DFT results

[DFT (r2SCAN)] hafnium manganese gallium germanide HfMn₆GaGe₅ in P6mm: max. atomic moment = 2.46 μ_B, μ_0M_s = 0.00 T, spin polarization ratio at the Fermi energy (absolute value) = 0.00 %, magnetic energy difference ΔE = E_other − E_FM (lowest-energy other order) = -18 meV per magnetic atom
[DFT (r2SCAN)] lithium hafnate in Cmmm: formation energy from the elements = -3.00 eV atom⁻¹; vs measured: Li2HfO3 (monoclinic, C2/c): formation enthalpy = -1774 kJ/mol (298 K)
[band alignment in G0W0 (on r2SCAN's bands)] BiScO4 in P2/c, (101) surface (remark: about 1.3 eV less on a face of like energy): quasiparticle ionisation energy (IE) from G_0W_0 = 8.03 eV, depth of the G0W0 quasiparticle conduction band edge below the vacuum level = 5.26 eV
[DFT (r2SCAN)] ordered AgIn₀.₅Ga₀.₅S₂ in I-4, (110) surface plane: surface formation energy = 0.76 J/m2
[hybrid DFT (HSE06)] strontium calcium titanium oxide SrCa₂Ti₂O₇ in I4/mmm: theoretical minimum vertical gap between the valence and conduction bands = 3.80 eV, theoretical density = 4.28 g/cm^3, signed distance to the hull of all other phases (positive above) = 35 meV per atom
[r2SCAN+rVV10] potassium indium selenide KInSe₂ in Fdd2: theoretical minimum vertical gap between the valence and conduction bands = 1.93 eV; vs measured: KInSe2 (C2/c): optical gap = 2.71 eV (at an unstated temperature, from a Tauc plot of absorption, on a film)
[DFT (PBEsol)] tantalum aluminum carbide Ta₃AlC in Cmcm: total magnetic moment per atom = 0.00 μB per atom
[DFT (r2SCAN)] yttrium zirconium nitride YZr₄N₆ in Cmcm: mean atomic volume = 12.8 Å³ per atom
[DFT (PBEsol)] Hf15RuGe16 in Cm: theoretical density = 11.58 g/cm^3, signed distance to the hull of all other phases (positive above) = 69 meV per atom, total DOS at the Fermi energy = 0.39 per eV per atom
[DFT (r2SCAN)] intermetallic ZrFeIr in Imma, (211) surface plane: surface formation energy = 2.31 J/m2
[DFT (r2SCAN)] copper bismuthate in P4/ncc, (112) surface plane: surface formation energy = 0.60 J/m2
[DFT (r2SCAN)] intermetallic Mg₄NiRh₃ in R-3m, (11-23) surface plane, nonmagnetic calculation: surface formation energy = 1.84 J/m2
[hybrid DFT (HSE06)] La₃CuGeS₇ in P6₃: theoretical E_g = 2.71 eV; vs measured: band gap = 2.57 eV
[DFT (r2SCAN)] intermetallic LaPdGa in Pnma: bulk modulus = 84 GPa
[DFT (r2SCAN)] Mn4FeGa in C2/m: formation energy from the elements = -0.11 eV atom⁻¹
[DFT (r2SCAN)] lithium gadolinium copper antimonide LiGdCu₂Sb₂ in P-3m1: theoretical density = 7.49 g/cm^3, signed distance to the hull of all other phases (positive above) = 14 meV per atom, atomisation energy per atom = 3.70 eV atom⁻¹, total DOS at the Fermi energy = 0.07 per eV per atom